Computed values

With DFT-HSE06, we obtain for MoPd7Rh (Fmm2) (remark: doubtful: it includes the strain energy of another functional's geometry) a formation enthalpy of -0.1 eV atom⁻¹. With SevenNet-l3i5 (machine-learned potential), we obtain for MnFeHfSi2 (I-4m2) a formation enthalpy of -0.6 eV atom⁻¹. With PET-MAD-S 1.6+D3(BJ) (machine-learned potential), we obtain for a sheet of LuInI6 (C2) (1 layer) a formation enthalpy of -1.3 eV atom⁻¹. With DFT-PBEsol, we obtain for Al4GaLa3O12 (Cm) a formation enthalpy of -3.0 eV atom⁻¹. With SevenNet-l3i5 (machine-learned potential), we obtain for CrCsH6MgRb (P3m1) a formation enthalpy of -0.2 eV atom⁻¹. With DFT-r2SCAN, we obtain for La3Y2ScO6 (C2/m) a formation enthalpy of -3.1 eV atom⁻¹. Calculations on La2Sb (Pnma) with r²SCAN+D4+SOC (remark: doubtful: it includes the strain energy of another functional's geometry) yield a formation enthalpy of -1.0 eV atom⁻¹. In experiments on La2Sb (I4/mmm), the formation enthalpy is -293.8 kJ/mol (300 K, direct-reaction isoperibol calorimetry). With r²SCAN+SOC, we obtain for GePtRu3Si3 (P4mm) (remark: doubtful: it includes the strain energy of another functional's geometry) a formation enthalpy of -0.4 eV atom⁻¹. Calculations on CoIr5La2Rh4 (Immm) with MACE-MPA-0 (machine-learned potential) yield a formation enthalpy of -0.3 eV atom⁻¹. Calculations on AgIn4Y5 (P4/mmm) with PET-MAD-S 1.6 (machine-learned potential) yield a formation enthalpy of -0.6 eV atom⁻¹. With DFT-HSE06, we obtain for H2LuO2S2Y (Pm) a formation enthalpy of -2.2 eV atom⁻¹. With PET-OMAD-S+D3(BJ) (machine-learned potential), we obtain for Cl6Cs2HgPd (I4/mmm) a formation enthalpy of -1.3 eV atom⁻¹.